crystal & space group & system & functional & remark & result & expt. \\
\hline
CdSiAs2 & R3m & -1.2% biaxial strain in the (0001) plane & SCAN & - & density of electronic states g(E) within roughly 0.2 eV on either side of the Fermi level 0.269 states/eV per atom & - \\
MoN & P63mc & - & PBEsol & - & density of electronic states g(E) within roughly 0.2 eV on either side of the Fermi level 0.633 states/eV per atom; arithmetic mean of the Voigt and Reuss shear moduli 58.35 GPa; E$_{Hill}$ 163.7 GPa; elastic modulus C$_{11}$ 320.2 GPa; elastic modulus C$_{12}$ 201.9 GPa; elastic modulus C$_{13}$ 253.8 GPa & - \\
cubic perovskite BaCrO$_3$ & Pm$\bar{3}$m, no. 221 & - & PBEsol & not the ground state & net magnetization 0.4 μB per atom & - \\
MgFeClBr$_3$ & - & two-dimensional crystal & HSE03 & - & largest local spin magnetic moment μ$_{spin}$ 3.619 μB & - \\
monoclinic hafnium dioxide & - & uniaxial [010] strain of -1% & PBE & - & cell volume per atom 12 Å3/atom & unstrained HfO2 (P21/c): volume 11.53 Å³/atom (diffraction) \\
ordered Zr$_{0.25}$Hf$_{0.75}$S$_2$ & - & two-dimensional crystal & HSE06@PBE & - & calculated energy gap 2.2 eV & - \\
smithsonite (zinc(II) carbonate) & - & - & PBEsol & without LO-TO splitting & highest Γ-point phonon frequency 1401 cm⁻¹ & highest zone-centre phonon 1408 cm⁻¹ (powder, Raman) \\
hcp copper & - & - & MACE-MPA-0 (machine-learned potential) & - & energy relative to bcc -30.88 meV atom⁻¹ & - \\
TaSi$_6$C$_7$ & R3m, no. 160 & - & PBEsol & - & cell volume per atom 11 Å3/atom & - \\
Mn$_6$Hg$_2$CN & P4/mmm, no. 123 & - & TPSS & - & density of electronic states g(E) within roughly 0.2 eV on either side of the Fermi level 0.568 states/eV per atom; degree of spin polarisation around E$_F$ -40.65 %; largest local spin magnetic moment μ$_{spin}$ 3.252 μB & - \\
trigonal tellurium & P3$_1$21, no. 152 & biaxially strained by +1.5% in the (10$\bar{1}$0) plane & MS2 & without LO-TO splitting & highest Γ-point phonon frequency 134 cm⁻¹ & unstrained Te (P3221): highest zone-centre phonon 142 cm⁻¹ (Raman) \\
La$_2$CdGeO$_6$ & P4/mmm, no. 123 & - & PBEsol & - & cell volume per atom 13 Å3/atom & - \\